First-principles data

According to MS-B86bl, Al3B5N6As2 in #25 has a computed bandgap energy of 0.00 eV.

According to DFT-PBEsol, Rh5Os4 in #139 has a D(E) averaged from about 0.2 eV below to about 0.2 eV above EF of 0.802 states/eV per atom, a VRH shear modulus G of 214.0 GPa, an isotropic Young's modulus in the Voigt–Reuss–Hill (VRH) scheme of 532.1 GPa, an elastic stiffness c11 of 649.2 GPa, an elastic stiffness c12 of 149.8 GPa and an elastic stiffness c13 of 237.5 GPa.

At the DFT (LDA) level, CrRaS2 in #129 (+4.5% (001) biaxial strain) shows a D(E) averaged from about 0.2 eV below to about 0.2 eV above EF of 0.215 states/eV per atom, a spin polarization near EF of 77.56 %, a highest spin moment of any atom of 3.218 μB, a magnetocrystalline anisotropy per atom (positive favours an easy axis over an easy plane) of 0.107 meV/atom, a K_MCA (> 0 for an easy axis) of 0.690 MJ/m³ and an orbital contribution to the magnetic moment of the most magnetic element of -0.022 μB.

At the GW (G0W0@r2SCAN) level, ZnMg4S5 in #160 (uniaxial strain ∥ [11-20]: +0.75%) shows a computed bandgap energy of 4.43 eV.

According to vdW-DF-cx, BiZnSc in #139 (remark: doubtful: it includes the strain energy of another functional's geometry) has a formation energy of -0.33 eV per atom.

At the WC level, Au2Ba in #74 (in the BaHg2 lattice) shows a D(E) averaged from about 0.4 eV below to about 0.4 eV above EF of 0.340 states/eV per atom.

According to DFT (LDA), La2NiCdO6 in R-3 (on the lattice of La2NiZnO6) has a computed direct band gap of 1.311 eV.

According to DFT-PBEsol, MnInMgCl6 in #149 has a D(E) averaged from about 0.2 eV below to about 0.2 eV above EF of 0.184 states/eV per atom, a spin polarization near EF of -27.93 % and a highest spin moment of any atom of 4.211 μB.

At the AM05 level, Co2Nb in #194 (uniaxial strain ∥ [0001]: -0.5%) shows a magnetic moment of 0.26 Bohr magnetons per atom.

According to DFT-PBEsol, orthorhombic nickel germanide in #62 has a V/N of 13.1 Å3/atom. Measurements on NiGe (Pnma) find a volume of 13.40 Å³/atom (diffraction).

According to PBEsol+DMFT, MnFeNi6 in P4/mmm has a largest persistent d-electron local moment in the paramagnet of 3.435 μB and a maximum instantaneous local moment of a d shell of 3.616 μB.

According to SevenNet-l3i5 (machine-learned potential), IrNbBa2O6 in #225 has a VRH shear modulus G of 68.48 GPa, an isotropic Young's modulus in the Voigt–Reuss–Hill (VRH) scheme of 179.6 GPa, an elastic stiffness c11 of 281.1 GPa, an elastic stiffness c12 of 97.40 GPa, an elastic stiffness c44 of 56.18 GPa and a Poisson's ratio from the Hill-averaged bulk and shear moduli of 0.311.

According to mBEEF, Sn3WS4Se4 in #160 (remark: doubtful: it includes the strain energy of another functional's geometry) has a formation energy of -0.29 eV per atom.

At the PET-MAD-S 1.6+D3(BJ) (machine-learned potential) level, Se2O in #5 shows a V/N of 20.2 Å3/atom.

According to CHGNet 0.3.0+D3(BJ) (machine-learned potential), C5H6IN3O2 in P212121 (at 1 GPa) (remark: doubtful: it relaxed to a cell whose proportions differ from the given one's by over 8%) has a V/N of 10.8 Å3/atom. In the lab, C5H6IN3O2 (P212121) at ambient pressure shows a volume of 12.28 Å³/atom (173 K, diffraction).

At the r2SCAN+rVV10 level, silver gallium sulfide (AgGaS2) in #166 shows a V/N of 20.1 Å3/atom. Experimentally, AgGaS2 (I-42d) has a volume of 21.15 Å³/atom (diffraction).

At the DFT-PBEsol level, AlFe3N4 in #160 (remark: doubtful) shows a magnetic moment of 0.03 Bohr magnetons per atom.

According to SevenNet-0 (machine-learned potential), Al3Co2W in #123 (remark: doubtful: it relaxed to a cell whose proportions differ from the given one's by over 8%; without LO-TO splitting) has a highest-frequency Γ mode without LO–TO splitting of 372 cm-1.

According to DFT (r2SCAN), SnGa2ZnO6 in #146 (uniaxial strain ∥ [11-20]: +2%) has a computed direct band gap of 2.465 eV.

According to PET-MAD-S 1.6 (machine-learned potential), InTlNa2I4 in #74 has a VRH shear modulus G of 7.01 GPa, an isotropic Young's modulus in the Voigt–Reuss–Hill (VRH) scheme of 18.39 GPa, a Poisson's ratio from the Hill-averaged bulk and shear moduli of 0.312, an isotropic aggregate VP of 2.316 km/s, a transverse elastic wave velocity in the polycrystal of 1.210 km/s and a Debye temperature (elastic) of 120.0 K.

According to hybrid DFT (HSE06), Ti3La4O12 in #148 has a V/N of 12.2 Å3/atom. Experimentally, it has a volume of 12.33 Å³/atom (diffraction).

At the HSE06+D3(BJ) level, C3H5N3O8 in #36 ((001) biaxial strain, ε∥ = -1.5%, ε⊥ = 0) (remark: doubtful) shows a hole effective mass (harmonic mean over directions) of 4.057 m_e.

According to DFT (r2SCAN), Zn2BiI in P4/mmm has a D(E) averaged from about 0.2 eV below to about 0.2 eV above EF of 0.309 states/eV per atom and a ⟨vF⟩ of 9.302 10⁵ m/s.

At the r2SCAN+SOC level, Zr6CSb in #148 shows a D(E) averaged from about 0.2 eV below to about 0.2 eV above EF of 0.512 states/eV per atom.